crystal & symmetry & system & functional & result & expt. \\
\hline
zinc aluminum selenide (ZnAl2Se4) & P-3m1 & - & HSE06 & calculated energy gap 0.8 eV & ZnAl2Se4 (I-4): band gap 3.52 eV (13 K, optical energy gap) \\
Co2MnRh & F-43m & - & r2SCAN & volume 13 Å^3/atom & - \\
B2O8Si2V & P-3 & - & r2SCAN+U & shear elastic modulus 92 GPa; Young's modulus (Y) 233 GPa & - \\
SrGa2O3S & P-31c & - & r2SCANh & calculated lowest direct bandgap 4.61 eV; calculated band gap including spin-orbit coupling 4.30 eV; mass density 4.50 g/cc; formation energy ΔE_cp relative to the most competing phases 13 meV atom⁻¹ & - \\
LiNd2O6Ru(100) surface & P21/c & - & r2SCAN & surface energy σ 1.2 J/m2 & - \\
Ba9B60O20 & C2 & - & r2SCAN & shear elastic modulus 133 GPa; Young's modulus (Y) 310 GPa & - \\
GeSeTe & P21/m & - & vdW-DF3-opt2 & E_f -0.1 eV per atom & - \\
O5V4 & I4/m & - & HSE06 & volume 10 Å^3/atom & - \\
AgCu2AsS4 & I-4 & - & r2SCAN & compression modulus 73 GPa & - \\
Cu5NbO4 & P4/n & NM calculation & r2SCAN & mass density 5.99 g/cc; cohesive energy of the solid 4.70 eV per atom; DOS(E_F) 0.162 per eV per atom & - \\
lithium beryllium phosphate (LiBePO4) & R3 & - & r2SCAN & mass density 2.71 g/cc; formation energy ΔE_cp relative to the most competing phases -32 meV atom⁻¹; cohesive energy of the solid 5.58 eV per atom & - \\
BiGaO3(110) surface & Pmc21 & - & r2SCAN & surface energy σ 0.8 J/m2 & - \\